[DFT (PBEsol)] YSc4N5 (100) surface (#12), slab thickness = 9.3 Å: CBM depth below vacuum = 3.21 eV
[r2SCAN+D3(BJ)] InS (P63/mmc), sheet, 2 layers: CBM depth below vacuum = 4.49 eV
[DFT (PBEsol)] zinc-blende ZnS (110) surface (#216), slab thickness = 3.8 Å: CBM depth below vacuum = 3.26 eV; vs experiment: electron affinity = 3.8 eV ((110) face, photoemission ionisation energy minus band gap)
[DFT (PBEsol)] α-quartz silicon dioxide (0001) surface, slab thickness = 9.1 Å: CBM depth below vacuum = 4.75 eV; vs experiment: SiO2 (phase not stated): electron affinity = 0.9 eV